{"compound": "tetragonal As2CuSc", "space_group": "P4/nmm", "method": "r2SCAN+rVV10", "volume [Å³ per atom]": 17}
{"compound": "hexagonal MgPdSn", "space_group": "P63mc", "method": "PBEsol", "volume [Å³ per atom]": 19}
{"compound": "tetragonal MgSn2Y2", "space_group": "P4/mbm", "method": "PBE", "volume [Å³ per atom]": 27}
{"compound": "PdTe3Se2", "space_group": "P-3m1", "method": "LDA", "volume [Å³ per atom]": 24}
{"compound": "trigonal CaMgN2Zn", "space_group": "P3m1", "method": "r2SCAN", "volume [Å³ per atom]": 13}
{"compound": "orthorhombic BeF12Na24Te7", "space_group": "Amm2", "method": "r2SCAN", "volume [Å³ per atom]": 19}
{"compound": "ZrHgH2", "space_group": "R-3m", "method": "r2SCAN", "volume [Å³ per atom]": 13}
{"compound": "rhombohedral As3O12RbZr2", "space_group": "R-3c", "method": "r2SCAN", "volume [Å³ per atom]": 17}
{"compound": "orthorhombic ClOSb", "space_group": "Pnma", "experiment": "ClOSb (P21/c): volume = 22.66 Å³/atom (diffraction)", "method": "r2SCAN+D4", "volume [Å³ per atom]": 24}
{"compound": "hexagonal BeLiO4P", "space_group": "P6422", "method": "r2SCAN+rVV10", "volume [Å³ per atom]": 11}
{"compound": "Y2ThSbO4", "space_group": "P4/mmm", "method": "r2SCAN+rVV10", "volume [Å³ per atom]": 18}
{"compound": "triclinic As3Ca5FO12", "space_group": "P-1", "experiment": "volume = 13.46 Å³/atom (diffraction)", "method": "r2SCAN", "volume [Å³ per atom]": 13}
{"compound": "hexagonal B4CRe3", "space_group": "P63/mmc", "method": "r2SCAN", "volume [Å³ per atom]": 9}
{"compound": "tetragonal Hf2PbTi", "space_group": "I4/mmm", "method": "r2SCAN", "volume [Å³ per atom]": 21}
{"compound": "CsMoO2F3", "space_group": "Imma", "experiment": "volume = 17.89 Å³/atom (diffraction)", "method": "HSE06", "volume [Å³ per atom]": 19}
{"compound": "LaRh4Si6", "space_group": "P-6m2", "method": "r2SCAN", "volume [Å³ per atom]": 15}